DFT results

compound	symmetry	theory	formation energy [eV per atom]	measured
monoclinic ZnCuGeO4	P2_1/c	HSE06	-1.4	-
gamma-Si3N4	Fd-3m	r2SCAN	-1.1	formation enthalpy = -776 kJ/mol (powder, oxide melt drop solution calorimetry)
orthorhombic BeZnTe2	Pmn2_1	r2SCAN	-0.5	-
trigonal Al28MgO42	P3	r2SCAN	-3.2	-